Formula	Theory	Volume [Å³/atom]	lab value
face-centered cubic metallic lead	PBEsol	30	volume 30.33 Å³/atom (diffraction)